Computed values

A (110) thin film of magnesium zinc oxide (MgZnO₂) (slab thickness ca. 8 Å, Miller indices {100} referred to the underlying cubic lattice) was studied in LDA, where its calculated bandgap equals 1.23 eV.
Within HSE06, the (010) surface of Lu2YN3 in Immm (4.8 Å film) is found to have a calculated bandgap of 1.60 eV.
Within LDA, a (111) thin film of K (≈12 Å thick, K → Na substitution at the outermost K sites) is found to have a calculated bandgap of 0.00 eV.
The (10-10) surface of vanadium molybdenum nitride (VMoN₂) in P6₃/mmc (thickness t = 12.1 Å) was studied in r2SCAN, where its calculated bandgap equals 0.00 eV.
PbSnS2 in Pmm2 was studied in HSE06, where its calculated bandgap equals 0.00 eV. Experiment gives PbSnS2 (Pnma) an optical gap of 1.05 eV.
Within HSE06@PBE, the (100) surface of zirconium oxide (ZrO₂) in P4₂/nmc (thickness t = 7.2 Å) is found to have a calculated bandgap of 5.32 eV. Experiment gives bulk ZrO2 (tetragonal, P42/nmc) a band gap of 5.8 eV.
Within r²SCAN+D3(BJ), a two-dimensional crystal of tungsten molybdenum sulfide (WMo₃S₈) in Cm (2 monolayers) is found to have a calculated bandgap of 1.30 eV.
Within revPBE+D3(BJ), the (11-20) surface of Si2CGe in R3m (5.0 Å film) is found to have a calculated bandgap of 0.00 eV.
B1 PbTe was studied in r2SCAN, where its calculated bandgap equals 1.09 eV. In experiments on PbTe (Fm-3m), the band gap is 0.3 eV (298 K).
Within HSE06@PBE, a sheet of SnSSe in Cm (2 layers) is found to have a calculated bandgap of 1.48 eV. Experimentally, SnSSe (alloy, P-3m1) has a band gap of 1.59 eV (nanostructure, diffuse reflectance).
Within PBE+D3(BJ), Ag3O4 in P21/c is found to have a calculated bandgap of 0.00 eV.
Within HSE06@PBE, the GaAl₂N₂As(100) surface in P2₁ (thickness t = 10.3 Å) is found to have a calculated bandgap of 2.29 eV.
Within PBE0, TlTiAsSe5 in P-1 is found to have a calculated bandgap of 2.29 eV.
The (100) surface of aluminum tantalum oxide (AlTaO₄) in C2/m (thickness t = 17.4 Å) was studied in LDA, where its calculated bandgap equals 3.59 eV.
The (100) surface of BaZrGe2 in Pmn21 (7.8 Å film) was studied in PBEsol, where its calculated bandgap equals 0.00 eV.
Within PBEsol, ScGe₂NbO₈ in I-4 is found to have a calculated bandgap of 2.96 eV.
Within PBE, Cd4Te3S in P-43m is found to have a calculated bandgap of 0.48 eV.
Within r2SCAN, the (0001) surface of Mn₃Ir intermetallic in P6₃/mmc (thickness t = 5.9 Å) (remark: doubtful) is found to have a calculated bandgap of 0.00 eV. Experiment gives bulk Mn3Ir (L12 (AuCu3 type), Pm-3m) a band gap of 0 eV (metallic, no gap).
Within HSE06@PBE, rutile HfO2 in P42/mnm is found to have a calculated bandgap of 5.70 eV. Measurements on HfO2 (phase not stated) find a band gap of 6.0 eV.
Within vdW-DF-cx, CoCu in P-6m2 is found to have a calculated bandgap of 0.00 eV.
A two-dimensional crystal of GeSb₂Se₂Te₂ in R3m (2 monolayers) was studied in PBE (remark: doubtful: the gap is so narrow that the bands may be crossed or inverted), where its calculated bandgap equals 0.05 eV.
Within PBE+D3(BJ), a (110) thin film of SrHg intermetallic (≈8 Å thick, Sr → Lu substitution at the outermost Sr sites) is found to have a calculated bandgap of 0.00 eV.
Within LDA, a two-dimensional crystal of B₂CTe in P3m1 (1-layer) is found to have a calculated bandgap of 0.00 eV.
Within PBEsol, sodium yttrium selenide (NaYSe₂) in R-3m is found to have a calculated bandgap of 1.72 eV.
Cd2SSe in P4/nmm was studied in PBEsol, where its calculated bandgap equals 0.00 eV.
A (11-20) thin film of tantalum nitride (TaN) (≈10 Å thick, Ta → W substitution at the outermost Ta sites) was studied in HSE06, where its calculated bandgap equals 0.00 eV.
Within HSE06@PBE, the (110) surface of Ta2O5 in Cmmm (7.3 Å film) is found to have a calculated bandgap of 4.67 eV. Experiment gives bulk Ta2O5 (phase not stated) a band gap of 4.1 eV (approximate value).
Within r²SCAN+D3(BJ)-ATM, the (110) surface of In₆Al intermetallic in C2/m (thickness t = 9.6 Å) is found to have a calculated bandgap of 0.00 eV.
the rhombohedral In₂O₃(0001) surface (thickness t = 4.9 Å) was studied in HSE06@PBE, where its calculated bandgap equals 2.60 eV. In the lab, bulk In2O3 (corundum (α), R-3c) shows an optical gap of 3.7 eV.
Within PBE, LiSrAlIn₂P₄ in P-42m is found to have a calculated bandgap of 0.72 eV.
GaAlSbAs in I2₁2₁2₁ was studied in GW (G₀W₀@PBEsol), where its calculated bandgap equals 1.23 eV.
The (100) surface of Sc5InN6 in C2/m (6.8 Å film) was studied in PBE, where its calculated bandgap equals 0.82 eV.